Calculated properties

Compound & Space group & Case & Functional & Result & experiment \\
\hline
D022 Pt$_3$V & - & ferromagnetic & WC & magnetic moment 0.12 Bohr magnetons per atom & Pt3V (I4/mmm): saturation moment per atom = 0.025 μB (4.2 K, high-field magnetization to 150 kOe) \\
NbMo3Se7Te & P3m1 & +2% biaxial strain in the (0001) plane & PBEsol+DMFT & largest long-lived d-shell local moment in the paramagnetic state 0.254 μ_B; maximum short-time (τ = 0) d-shell moment 1.780 μ_B; mass enhancement factor 1.167 & - \\
NiGe4 & P3121 & - & GGA-PBEsol & volume per atom 16.4 A^3/atom & - \\
TiSOCl$_6$ & P$\bar{1}$, triclinic & under 3 GPa & HSEsol & calculated lowest direct band-gap energy E$_{dir}$ 3.493 eV & - \\